K3Ta2AsO9 in P-3m1 | DSH+SOC | computed bandgap: 5.3 eV
Rb2ThAu2Te4 in C2/m | r2SCAN | computed bandgap: 1.2 eV
LiYSe2 in P-3m1 | WC | computed bandgap: 1.4 eV
BeZnTe2 in R3m, (0001) biaxial strain, ε = -1.2% | r²SCAN0 | computed bandgap: 3.4 eV
Pt3IrSi2 in Cm | HSE06 | computed bandgap: 0.0 eV
LiFeF6 in R-3 | HSE06 | computed bandgap: 4.0 eV
Ti6N in P-31m, +1.5% biaxial strain in the (0001) plane | MS2 | computed bandgap: 0.0 eV
LiRh6Si4 in P-6m2 | HSE06 | computed bandgap: 0.0 eV
Zn3Cd2In2S8 in F222 | HSE06 | computed bandgap: 2.3 eV
CdAt2 in R-3m | HSE06+D3 | computed bandgap: 2.2 eV
Al2GaN3 in R3 | DD-RSH-CAM | computed bandgap: 5.5 eV; vs lab value: Al2GaN3 (alloy, P63mc): band gap 4.87 eV (film, optical transmittance and reflectance)
GaAl2P2As in P3m1 | TASK | computed bandgap: 2.3 eV
Y3HfAl8 in P3m1, on the lattice of Sc3HfAl8 | AM05 | computed bandgap: 0.0 eV
Ta2WTi2 in I4mm | mBEEF | computed bandgap: 0.0 eV
ordered TlAuSe1.5S0.5 in Amm2, -1.2% [010] uniaxial strain | AM05 | computed bandgap: 0.0 eV
LiBiSSe in R3m | PBEsol | computed bandgap: 1.1 eV
BaZrO3 (BZO) in C222_1, lattice parameters set to BaTiO3 values | RS-DDH | computed bandgap: 5.1 eV; vs lab value: unstrained BaZrO3 (cubic perovskite, Pm-3m): band gap 5.3 eV
Sr5MgSe4S2 in C2/m | GW (G0W0 from r²SCAN) | computed bandgap: 4.0 eV
Mg3Sb2 (magnesium antimonide) in P-3m1, uniaxial ε_[0001] = +1.5%, ε_⊥ = 0 | PBEsol+D3 | computed bandgap: 0.2 eV; vs lab value: unstrained Mg3Sb2 (α, P-3m1): band gap 0.82 eV (298 K)
Y3PS2 in Immm | PBEsol | computed bandgap: 0.0 eV
CdAsBr in P21/m | MS1 | computed bandgap: 0.4 eV
BaSe2S in P-42_1m | HSE06 | computed bandgap: 1.9 eV
Cu2ZrTe3 in C2/m, pressure: 4 GPa | HSE06 (remark: doubtful) | computed bandgap: 0.3 eV
Mg2V2O7 (magnesium pyrovanadate) in C2/m, (100) biaxial strain, ε = -1% | HSE06 | computed bandgap: 4.1 eV